First-principles data

## tetragonal YBiO4 (I41/a, No. 88), negative charge carriers (e⁻)
HSE06 + SOC results
S (600 K, doping 1e+18 cm⁻³): -471 μV K⁻¹
S (600 K, doping 1e+19 cm⁻³): -276 μV K⁻¹
S (600 K, doping 1e+20 cm⁻³): -110 μV K⁻¹

## alpha-PbSnF4 (P4/nmm)
HSE results
high-frequency dielectric constant ε∞: 3.55
index of refraction: 1.88
birefringence: 0.081
optical reflectivity at photon energies below Eg: 0.094
electronic polarizability: 10.3 Å³ per formula unit

## tetragonal MgCdTe2 (I-42d, No. 122)
r2SCAN+rVV10 and r2SCAN results
longitudinal piezoelectric e constant maximised over direction: 0.14 C/m²
maximum longitudinal piezoelectric coefficient d33*: 3.7 pC/N
maximum shear piezoelectric coefficient d: 6.6 pC/N
hydrostatic charge coefficient dh (absolute value): 0.0 pC/N
maximum longitudinal piezoelectric voltage coefficient: 47.9 mV m/N
largest squared thickness coupling factor: 0.4 %

## Ca4TeSe3 (P2/c)
r2SCAN+rVV10 and r2SCAN results
frequency of the strongest IR mode: 162 cm⁻¹
infrared intensity IIR of the strongest IR-active phonon: 469 km/mol
total IR intensity: 2343 km/mol
highest longitudinal-optic (LO) polar mode frequency: 261 cm⁻¹

## monoclinic Sr3Al2As4 (C2/c, No. 15)
r2SCAN+rVV10 results
rms displacement of Sr along the a axis at 298 K: 0.101 angstrom
root mean square displacement (RMSD) of Sr along the crystallographic b axis at 298 K: 0.096 angstrom
rms thermal displacement of Sr atoms parallel to c at 298 K: 0.123 angstrom
rms displacement of Al along the a axis at 298 K: 0.092 angstrom
root mean square displacement (RMSD) of Al along the crystallographic b axis at 298 K: 0.087 angstrom
rms thermal displacement of Al atoms parallel to c at 298 K: 0.094 angstrom

## hexagonal dipotassium disulfide (P-62m, No. 189)
r²SCAN results
ordinary refractive index: 1.655
refractive index for light polarized along the c axis: 1.880

## orthorhombic ZrMoGe (Pnma, No. 62)
r²SCAN results
rms atomic displacement of zirconium per Cartesian direction at 0 K: 0.034 angstrom
rms atomic displacement of molybdenum per Cartesian direction at 0 K: 0.032 angstrom
rms atomic displacement of germanium per Cartesian direction at 0 K: 0.036 angstrom

## orthorhombic Au2(SeO3)2(SeO4) (Cmc21, No. 36)
r2SCAN+rVV10 and r2SCAN results
longitudinal piezoelectric e constant maximised over direction: 0.36 C/m²
maximum longitudinal piezoelectric coefficient d33*: 16.2 pC/N
maximum shear piezoelectric coefficient d: 37.3 pC/N
hydrostatic charge coefficient dh (absolute value): 7.2 pC/N
maximum longitudinal piezoelectric voltage coefficient: 268 mV m/N
largest squared thickness coupling factor: 6.8 %

## cubic trilithium niobate (I-43m, No. 217)
r²SCAN results
orientation-averaged linear expansion coefficient α(300 K): 19.4 ×10⁻⁶ K⁻¹
coefficient of thermal expansion at 300 K in the full quasiharmonic approximation: 22.0 ×10⁻⁶ K⁻¹
mode-averaged Grüneisen parameter ⟨γ⟩ at T = 300 K: 1.70
isochoric temperature derivative of pressure at 300 K: 5.7 MPa/K
volumetric expansion from zero-point vibrations relative to the static lattice: 1.60 % of volume
average atomic volume at 300 K: 9.49 A^3/atom
expt.: volume 9.30 Å³/atom (295 K, diffraction)

## monoclinic Ag4MnGe2S7 (Cc, No. 9)
r²SCAN results
remark: without LO-TO splitting
ω_max(Γ): 414 cm⁻¹

## InAsS4 (I-4)
r2SCAN+rVV10 results
average vibrational frequency of the indium atoms: 120 cm⁻¹
average vibrational frequency of the arsenic atoms: 224 cm⁻¹
average vibrational frequency of the sulfur atoms: 237 cm⁻¹

## Sr2Pt3O9 (I23), at 300 K
r²SCAN results
ω at 50% κph accumulation: 42 cm⁻¹
ω at 90% κph accumulation: 112 cm⁻¹

## orthorhombic Eu2TiO5, T/K = 600
r²SCAN results
intragranular κ_lat along the a axis (grain size 100 nm): 1.8 W m-1 K-1
lattice thermal conductivity along the b axis within a single 100 nm grain: 3.6 W m-1 K-1
grain-interior phonon thermal conductivity parallel to c at 100 nm grain size: 1.7 W m-1 K-1

## Cu3NbSe2S2 (Cmm2)
r²SCAN results
average static dielectric constant: 6.9
average polar optical phonon energy ħω_po: 42 meV
average phonon energy: 23 meV

## BaZr(BO3)2 (R-3c), electrons
HSE06 + SOC results
S (600 K, doping 1e+18 cm⁻³): -638 μV K⁻¹
S (600 K, doping 1e+19 cm⁻³): -440 μV K⁻¹
S (600 K, doping 1e+20 cm⁻³): -248 μV K⁻¹
S (600 K, doping 1e+21 cm⁻³): -92 μV K⁻¹

## TaZn2 (P63/mmc)
r²SCAN results
S11 + S12 at 0 K: 3.07 1/TPa
s13(0 K): -0.99 1/TPa
s33(0 K): 3.86 1/TPa